Computed values

compound, space group, system, theory, remark, result, measured
HfRhGa (11-20) surface, "P-62m, No. 189", -, r2SCAN meta-GGA, -, surface formation energy 2.04 J/m^2, -
Mg3Pd3Zn2, "Immm, No. 71", -, r2SCAN meta-GGA, -, bulk modulus K 102 GPa, -
SnMoF5, "C2/c, No. 15", -, r²SCAN+U, -, maximum local magnetic moment 1.75 μ_B; net magnetization 0.00 T; energy of the lowest non-ferromagnetic order relative to the ferromagnetic state -4 meV per magnetic atom, -
Na2RuONBr5, "Pnma, No. 62", -, r²SCAN+rVV10, -, enthalpy of formation -0.93 eV/atom, -
InGaAl2O6, "C2/c, No. 15", -, r²SCAN+rVV10, -, enthalpy of formation -2.58 eV/atom, -
BaPd5As3 (001) surface, "Cmcm, No. 63", slab: large, RPBE, -, DFT-RPBE adsorption energy E_ads of O 0.12 eV, -
CaSnGeO5, "C2/c, No. 15", -, "r²SCAN+U, scaled to measurement", "relaxed in a mixed state, so perhaps too high", Mn²⁺ emission energy (r2SCAN+U) 2.21 eV, -
MgCr2F12, "R-3, No. 148", -, r²SCAN+rVV10, the magnetic order is undecided, magnetization M 0.13 μB per atom, -
niobium disilicide, "Cmcm, No. 63", -, r2SCAN meta-GGA, -, density 5.50 g cm⁻³; crystal binding energy relative to isolated atoms 5.65 eV/atom; density of states at the Fermi level 0.384 per eV per atom, NbSi2 (P6222): density = 5.69 g/cm³
Mg3AlMo4N8, "P63/mmc, No. 194", -, r2SCAN meta-GGA, -, calculated band gap 0.00 eV, -
SmCuAl, "P-62m, No. 189", -, r2SCAN meta-GGA, -, density 6.74 g cm⁻³; ΔE vs. competing phases -31 meV atom⁻¹; density of states at the Fermi level 0.63 per eV per atom, -
Y3In5, "Cmcm, No. 63", -, r²SCAN+rVV10, -, shear modulus G 29 GPa; Young's modulus (Y) 77 GPa, -
alpha-zinc aluminum sulfide, -, -, r2SCAN meta-GGA, no self-trapped carrier was found, energy gain upon hole self-trapping 0.00 eV, -
NaCaPd2Si, C2, -, DFT-LDA, -, volume per atom 19.5 Å^3/atom, -
Sr2IrZn, "Amm2, No. 38", -, r²SCAN+rVV10, -, calculated band gap 0.00 eV, -
Sc4Ir7Ga6 (211) surface, "Im-3m, No. 229", -, r²SCAN+rVV10, -, WF 4.08 eV, -
bismoclite (bismuthyl chloride), -, no spin, r²SCAN+rVV10, -, enthalpy of formation -1.50 eV/atom, BiOCl (P4/nmm): formation enthalpy = -87.3 kcal/mol (298 K)
ferroelectric perovskite cadmium metatitanate, "Pna21, No. 33", -, HSE06 hybrid DFT, -, calculated band gap 3.94 eV, "CdTiO3 (Pnma): band gap = 2.8 eV (powder, diffuse reflectance)"
LaSnBi (151) surface, "Cmcm, No. 63", -, r²SCAN+rVV10, -, WF 3.71 eV, -
ZnBeO2, "I-42d, No. 122", -, r2SCAN meta-GGA, -, calculated band gap 3.35 eV, -
Li3Ag3Sn2 (01-18) surface, "R3m, No. 160", -, r2SCAN meta-GGA, -, surface formation energy 0.70 J/m^2, -
palladium monoselenide, "P42/mbc, No. 135", boron at an interstitial site (B(i)), a hydrogen-like model (on r²SCAN's band mass), a hydrogen-like estimate, donor transition level below the conduction band minimum 0.01 eV, -
Ag2InBS4, I-4, (100) surface, r2SCAN meta-GGA, -, surface formation energy 0.69 J/m^2, -
Sc3Al5O12, "Ia-3d, No. 230", oxygen monovacancy (V(O)), "r²SCAN, against HSE06's band edges", -, "donor transition level below the conduction band minimum 1.85 eV; deepest defect transition level, from the nearer of the VBM and CBM 1.85 eV", -
Pt3Si, C2/m, (20-1) surface, r2SCAN meta-GGA, -, WF 5.46 eV, -
lithium indate, "I41/amd, No. 141", -, r2SCAN meta-GGA, -, magnetization M 0.00 μB per atom, -
ZrVSn, I4/mmm, (110) surface, r2SCAN meta-GGA, -, surface formation energy 1.48 J/m^2, -
CuHg2InS4, I-4, -, HSE06 hybrid DFT, -, calculated minimum direct band gap 0.67 eV; bandgap calculated with spin–orbit coupling (SOC) 0.65 eV, -
diopside (calcium magnesium disilicate), -, (110)-oriented surface, r2SCAN meta-GGA, -, semilocal EA 1.78 eV; ionisation potential from a semi-local functional 7.75 eV, -
LaSb3O9, "Cmcm, No. 63", -, r²SCAN+rVV10, -, density 6.31 g cm⁻³; ΔE vs. competing phases -57 meV atom⁻¹; crystal binding energy relative to isolated atoms 5.02 eV/atom, -
BaAu2SnSe4, "I222, No. 23", -, HSE06 hybrid DFT, -, formation energy E_f of the most favorable swap defect between two different elements 1.28 eV, -
Tm2AlC, "P63/mmc, No. 194", -, r2SCAN meta-GGA, -, enthalpy of formation -0.42 eV/atom, -